ThPd (Pnma): theory against experiment

Volume: expt.: 24.25 Å³/atom (diffraction) | calculated: PBE 24.62 Å³/atom; PET-OMat-S (machine-learned potential) 24.64 Å³/atom; r2SCAN+rVV10 24.07 Å³/atom; PBEsol 23.54 Å³/atom; r2SCAN 24.42 Å³/atom; PET-MAD-S 1.6 (machine-learned potential) 24.15 Å³/atom; SevenNet-0 (machine-learned potential) 24.65 Å³/atom